| compound | symmetry | case | functional | remark | result | measured |
|---|---|---|---|---|---|---|
| Fe5Co2Ni5 | C2/m, monoclinic | shear strain of +3.38% between the [010] and [001] directions | PBEsol | - | net moment 1.6 μB per atom | - |
| In8Al2P8BiSb | Pm | +1% biaxial strain in the (010) plane | WC | - | calculated band gap 0.0 eV | - |
| CaScAu2Ge2 | P-3m1, trigonal | - | PBEsol | - | density of states within about 0.2 eV of the Fermi level 0.395 states/eV per atom | - |
| ReNiSn | P-43m, cubic | P = 5 GPa | r2SCAN | doubtful | net moment 0.2 μB per atom | - |
| Sc2O3 | Pbca | - | HSE06 | - | calculated smallest direct gap 5.821 eV | Sc2O3 (Ia-3): band gap = 6.0 eV (approximate) |
| WSiSe | P4/nmm, tetragonal | - | HSE06 | doubtful: it includes the strain energy of another functional's geometry | energy of formation -0.1 eV per atom | - |
| Fe2NiPb | P4/mmm, tetragonal | - | PET-OMat-S (machine-learned potential) | - | lowest optical phonon at the zone centre (negative if imaginary) 78.11 cm⁻¹ | - |
| ScAgSe2 | P3m1, trigonal | - | r2SCAN | - | hole mass (harmonic mean over directions) 0.359 m_e; shear modulus (Hill average) 16.78 GPa; Young's modulus (Hill average) 46.25 GPa; elastic constant C11 94.07 GPa; elastic constant C12 41.23 GPa | - |
| TeAsI | P3m1, trigonal | - | HSE06+D3 | - | elastic constant C33 20.27 GPa; elastic constant C44 8.97 GPa; Poisson's ratio (Hill average) 0.215 | - |
| RhCoRu2Ni2 | Cm, monoclinic | P = 4 GPa | MACE-MPA-0 (machine-learned potential) | - | volume 12 Å³ per atom | - |
| Mg3As2 (magnesium arsenide) | C2/m, monoclinic | - | HSE06 | - | mean distance from the As site to its first shell of neighbours 2.731 Å | - |
| LiTlBr2Cl2 | Cm, monoclinic | - | LDA | doubtful: it includes the strain energy of another functional's geometry | energy of formation -1.2 eV per atom | - |
| Bi2Se3 | P31c | +2% biaxial strain in the (10-10) plane, other dimensions held | HSE06 | - | calculated band gap 1.5 eV | Bi2Se3 (layered, ambient-pressure phase, R-3m): band gap = 0.16 eV (optical) |
| LaIrSbO6 | P312, trigonal | - | r2SCAN | - | density of states within about 0.4 eV of the Fermi level 0.404 states/eV per atom; spin polarisation near the Fermi level -70.41 %; largest spin moment on one atom 0.654 μB | - |
| SiSSe | P21/c | +1% uniaxial strain along [001] | r²SCAN+D3(BJ) | - | volume 25 Å³ per atom | - |
| Ba3RhC3N3 | P63/m, hexagonal | - | r2SCAN | - | lattice constant a 9.266 Å; lattice constant c 5.813 Å; density 4.556 g/cm³; mean distance to the nearest neighbour 1.756 Å; shortest distance from C to its first shell of neighbours 1.231 Å; longest distance from C to its first shell of neighbours 1.231 Å | a = 9.233, c = 5.816 Å (293 K, synchrotron powder diffraction) |
| Fe6In2SnSb | P-6m2 | spins ferromagnetic | r2SCAN | - | calculated band gap 0.0 eV | - |
| NiCo2Ir2ZnGa2 | P4mm, tetragonal | - | PBEsol | - | energy of formation -0.2 eV per atom | - |
| CS2 (carbon disulfide) | P42/mnm, tetragonal | - | r²SCAN+D3(BJ) | doubtful | hole mass (harmonic mean over directions) 0.984 m_e | - |
| Sc2IrNi2Pt | C2/c, monoclinic | shear strain of +3.38% between the [001] and [010] directions | HISS | - | calculated band gap 0.0 eV | - |
| SrSi4O9 | P-6c2, hexagonal | lattice fixed to that of BaSi4O9 | HSE06 | - | calculated smallest direct gap 6.263 eV | - |
| TiCo2PtSi5 | P3m1 | on the lattice of TiCo2NiSi5 | MS-PBEl | - | density of states within about 0.2 eV of the Fermi level 0.373 states/eV per atom | - |
| Ir2P3N | P21, monoclinic | - | PBEsol | - | hole mass (harmonic mean over directions) 0.309 m_e | - |
| TiMoSeTe3 | P-6m2, hexagonal | lattice fixed to that of NbMoSeTe3 | HSE06 | - | density of states within about 0.4 eV of the Fermi level 0.254 states/eV per atom | - |